SrHCl (P4/nmm): theory against experiment

Lattice constant a
- calculated, GGA-PBE: 4.124 Å
- calculated, GGA-PBEsol: 4.057 Å
- calculated, PBE+D3(BJ): 4.078 Å
- expt.: 4.1 Å (diffraction)
- expt.: 4.105 Å (diffraction)
- expt.: 4.092 Å (PbFCl type)

Volume
- calculated, GGA-PBEsol: 18.85 Å³/atom
- calculated, PBE+D3(BJ): 19.16 Å³/atom
- calculated, PET-OMat-S (machine-learned potential): 19.99 Å³/atom
- calculated, rev-vdW-DF2: 19.55 Å³/atom
- calculated, PBEsol+D3: 18.34 Å³/atom
- calculated, optB86b-vdW: 19.17 Å³/atom
- calculated, LDA: 17.96 Å³/atom
- calculated, RPBE: 21.19 Å³/atom
- calculated, r²SCAN+rVV10: 19.23 Å³/atom
- calculated, PET-OMAD-S (machine-learned potential): 18.77 Å³/atom
- calculated, HSE: 19.68 Å³/atom
- calculated, GGA-PBE: 19.91 Å³/atom
- calculated, r²SCAN+D3: 19.21 Å³/atom
- calculated, r²SCAN: 19.58 Å³/atom
- expt.: 19.50 Å³/atom (diffraction)
- expt.: 19.55 Å³/atom (diffraction)

Density
- calculated, GGA-PBE: 3.44 g/cm³
- calculated, r²SCAN+rVV10: 3.57 g/cm³
- calculated, HSE: 3.49 g/cm³
- calculated, PBE+D3(BJ): 3.584 g/cm³
- calculated, optB86b-vdW: 3.58 g/cm³
- calculated, r²SCAN+D3: 3.58 g/cm³
- calculated, GGA-PBEsol: 3.643 g/cm³
- calculated, r²SCAN: 3.51 g/cm³
- expt.: 3.52 g/cm³ (PbFCl type)
- expt.: 3.48 g/cm³ (PbClF type, 298 K)

Lattice constant c
- calculated, PBE+D3(BJ): 6.912 Å
- calculated, GGA-PBE: 7.024 Å
- calculated, GGA-PBEsol: 6.871 Å
- expt.: 6.947 Å (PbFCl type)
- expt.: 6.961 Å (diffraction)